Computed values

crystal & space group & case & experiment & theory & remark & result \\
\hline
cubic NaSr$_4$B$_3$N$_6$ & Im$\bar{3}$m & - & volume = 15.48 Å³/atom (diffraction) & r2SCAN & - & volume 15.3 Å³ per atom \\
AuGa & Pnma & - & - & revTPSS & - & bulk modulus 112 GPa \\
monoclinic ScNi$_3$Si$_2$(401) slab & C2/m & - & - & r2SCAN & - & surface energy 2.03 J/m² \\
cubic Dy$_4$CoAl & F$\bar{4}$3m & - & - & PBEsol+DMFT at 600 K with a fixed double counting, paramagnetic & 4f levels left out; 4f moments left out & paramagnet's gap by DMFT 0.0 eV; mass enhancement by DMFT 1.05; electronic heat capacity coefficient γ by DMFT, per formula unit 10.9 mJ/(mol K²); largest instantaneous local moment along one axis by DMFT 1.41 μB; paramagnet's largest lasting local moment along one axis by DMFT 0.10 μB \\
hexagonal La$_2$PtSi$_3$ & P6/mmm & - & - & r2SCAN & - & density 7.01 g/cm³; energy above competing phases -75 meV/atom; cohesive energy 5.69 eV/atom; states at Fermi level 0.50 per eV per atom \\
eta-carbide-type Ti$_4$Cu$_2$O & - & spin polarization neglected & - & r2SCAN & - & shear modulus 73.1 GPa; Young's modulus 191 GPa \\
chalcopyrite CuGaTe2 & I-42d & no spin & CuGaTe2 (I-42d): band gap = 1.2 eV & r²SCAN+rVV10 & - & calculated least direct gap 0.79 eV \\
orthorhombic ZrTiC(011) slab & Pmmn & - & - & r2SCAN & - & surface energy 2.08 J/m² \\
orthorhombic ZrNbP & Pnma & - & volume = 17.08 Å³/atom (diffraction) & r2SCAN & - & volume 17.1 Å³ per atom \\
tetragonal Fe$_4$Ir & I4/m & - & - & r2SCAN & - & volume 12.4 Å³ per atom \\
tetragonal Cu$_2$MgSnTe$_4$ & I$\bar{4}$2m & - & - & r²SCAN+rVV10 & - & bulk modulus 50 GPa \\
hexagonal MnSb & - & - & - & r2SCAN & - & bulk modulus 54 GPa \\